When V3B4 (Immm) is calculated with WC (remark: doubtful: it includes the strain energy of another functional's geometry), the formation energy is -0.89 eV per atom. When it is measured, the formation enthalpy is -486.6 kJ/mol (298 K).

When VCrIr3Co3 (P-6m2, No. 187) is calculated with MACE-MPA-0 (machine-learned potential), the formation energy is -0.20 eV per atom.

When CaZn2AlSi (I-4m2, No. 119) is calculated with PBEsol, the formation energy is -0.29 eV per atom.

We ran optPBE-vdW on Cu2HfTe3 (P2_1/m, No. 11) (remark: doubtful: it includes the strain energy of another functional's geometry) and found that its formation energy is -0.37 eV per atom.

We ran LDA on K2Na2PbO4 (C2/m, No. 12) (remark: doubtful: it includes the strain energy of another functional's geometry) and found that its formation energy is -1.49 eV per atom.

We ran rev-vdW-DF2 on Ca3SeC3 (P-6m2, No. 187) and found that its formation energy is -0.66 eV per atom.

We ran r2SCAN on HfPd (P2_1/m, No. 11) and found that its formation energy is -0.69 eV per atom. When HfPd (Cmcm) is measured, the formation enthalpy is -134.8 kJ/mol (high-temperature mixing calorimetry at 1400 K).

When FrK3F4 (Cmmm) is calculated with r2SCAN+SOC, the formation energy is -2.84 eV per atom.

When Cs5CuO2Te (P4/mmm, No. 123) is calculated with PBEsol, the formation energy is -1.07 eV per atom.

When Al4C2SSe (I-4, No. 82) is calculated with TM, the formation energy is -0.50 eV per atom.

We ran PET-OMat-S (machine-learned potential) on MgPt2Zn3 (P6/mmm, No. 191) and found that its formation energy is -0.48 eV per atom.

When YPdHgGe2 (I-4m2, No. 119) is calculated with r2SCAN, the formation energy is -0.48 eV per atom.

We ran WC on SrCa2NAs (P4/mmm) and found that its formation energy is -1.06 eV per atom.

We ran PBEsol on NbPd4 (I4/m, No. 87) and found that its formation energy is -0.38 eV per atom.

When TiVGe (P-62m, No. 189) is calculated with SevenNet-0 (machine-learned potential), the formation energy is -0.54 eV per atom.

When CsLiSnBr4Cl2 (C2, No. 5) is calculated with PBEsol+D3(BJ), the formation energy is -1.46 eV per atom.

When AlAgZn (P-6m2) is calculated with AM05, the formation energy is 0.08 eV per atom.

When Au2Hg2Sc2TeS5 (P1) is calculated with PET-OMAD-S (machine-learned potential), the formation energy is -0.69 eV per atom.

When CuAuAgIn (I-4m2, No. 119) is calculated with r2SCAN, the formation energy is -0.06 eV per atom.

We ran PBEsol on Ti2MoNi (P4/mmm) and found that its formation energy is -0.29 eV per atom.

We ran PET-OMat-S+D3(BJ) (machine-learned potential) on CdSb2S4 (C2/m, No. 12) and found that its formation energy is -0.46 eV per atom.

When GaAlB2Sb4 (Amm2, No. 38) is calculated with PET-OMAD-S (machine-learned potential), the formation energy is 0.27 eV per atom.

We ran HSE06 on La2AgCu (P4/mmm, No. 123) and found that its formation energy is -0.21 eV per atom.

When RuCuBi2O6 (R3, No. 146) is calculated with r2SCAN (remark: not the ground state; doubtful: this method may have relaxed the cell to another structure than the given one), the formation energy is -1.08 eV per atom.